{"formula": "strontium tantalum oxide Sr4Ta2O9", "sg": "P-3c1", "xc": "r2SCAN", "bulk modulus [GPa]": 107}
{"formula": "lithium lanthanum niobium oxide Li2LaNb2O7", "sg": "I4/mmm", "xc": "r2SCAN", "magnetization M [Bohr magnetons per atom]": 0.0}
{"formula": "ordered Sb2Se0.75S2.25", "sg": "P-1", "xc": "DD-r²SCANH with spin-orbit coupling", "DD-r2SCANH minimum direct gap minus fundamental gap [eV]": 0.13}
{"formula": "zirconium molybdenum phosphide ZrMoP", "sg": "P-62m", "xc": "r²SCAN with the coupling to phonons", "r2SCAN electronic specific heat coefficient γ, including any spin-orbit correction [mJ/(mol K²)]": 3.48}
{"formula": "InAsO3", "sg": "R3m", "xc": "HSEsol", "magnetization M [Bohr magnetons per atom]": 0.0}
{"formula": "yttrium hafnium oxide Y2HfO5", "sg": "Cmcm", "xc": "r2SCAN", "heat of formation [eV/atom]": -3.8}
{"formula": "L11 NiCu", "xc": "revTPSS", "calculated band gap [eV]": 0.0}
{"formula": "gamma-GeTe", "sg": "Pnma", "xc": "HSE06", "calculated band gap [eV]": 0.6, "experiment": "GeTe (distorted rock salt, R3m): band gap 0.6 eV"}
{"formula": "hafnium nickel arsenide Hf2NiAs", "sg": "P21/m", "case": "(10-1) face, spin-restricted", "xc": "r²SCAN+rVV10", "workfunction [eV]": 4.3}
{"formula": "AlVO4", "sg": "P-1", "xc": "r²SCAN+U", "four-phonon contribution to the total scattering rate of heat-carrying phonons at room temperature (BTE, r2SCAN+U) [%]": 8.0}
{"formula": "Fe2Ir", "sg": "Cmcm", "xc": "r²SCAN+DMFT at 600 K with a fixed double counting", "DMFT-calculated visible light transmission (VLT) through a 10 nm metal layer [%]": 16, "band gap in the paramagnetic state (DMFT optics) [eV]": 0.0, "DMFT optical conductivity integrated up to 0.5 eV, normalized to the band-structure value [%]": 57, "DMFT-calculated linear absorption coefficient for 5000 nm light [per μm]": 37.9, "reflectivity at 5000 nm (DMFT) [%]": 88, "α_sol (flat surface, DMFT) [%]": 28.8}
{"formula": "LiCa3OsO6", "sg": "R-3c", "xc": "HSE06", "calculated band gap [eV]": 2.7}
{"formula": "hafnium oxysulfide", "sg": "P213", "xc": "r2SCAN", "electronic part of the relative permittivity at the r²SCAN level": 6.52}
{"formula": "zirconium(II) chloride", "sg": "P63/mmc", "xc": "HSE06+D3", "volume per atom [Å3/atom]": 20, "experiment": "ZrCl2 (R3m): volume 21.33 Å³/atom (diffraction)"}
{"formula": "Mg2Ag5Cd5 intermetallic", "sg": "C2/m", "xc": "r2SCAN", "ħω_p (r²SCAN) [eV]": 7.86, "electrical resistivity of a square nanowire 8 nm wide at room temperature (r2SCAN) [μΩ-cm]": 17.2, "electrical resistivity due to phonon scattering at 77 K, calculated with Ziman's formula and the r2SCAN functional [μΩ-cm]": 1.13, "electron transport lifetime τtr at room temperature (Drude model, r2SCAN) [fs]": 14.7, "temperature coefficient of the phonon-limited resistivity at room temperature in r2SCAN [% per K]": 0.345, "ρ_max/ρ_min over crystal directions": 1.03}
{"formula": "tetragonal calcium tungsten oxide", "case": "temperature: 300", "xc": "Boltzmann equation in PET-MAD, on a structure that the potential relaxed and DFT didn't", "κC/(κP + κC) at room temperature (phonon BTE, ML potential) [%]": 13.83, "four-phonon scattering rate normalized to the total rate for heat-carrying phonons at room temperature (BTE with MLP force constants) [%]": 5.4, "thermal-conductivity-weighted median phonon mean free path at room temperature from the BTE with a machine-learning interatomic potential [nm]": 9.0, "300 K lattice thermal conductivity (LTC) along a from the Peierls–Boltzmann equation using a machine-learned potential [W m-1 K-1]": 2.88, "lattice contribution to the thermal conductivity along b at room temperature (Boltzmann transport, ML interatomic potential) [W m-1 K-1]": 2.88, "lattice thermal conductivity κL in the c direction at room temperature from the phonon BTE with a machine learning interatomic potential [W m-1 K-1]": 2.46, "experiment": "thermal conductivity 4.6 W/(m K) (single crystal)"}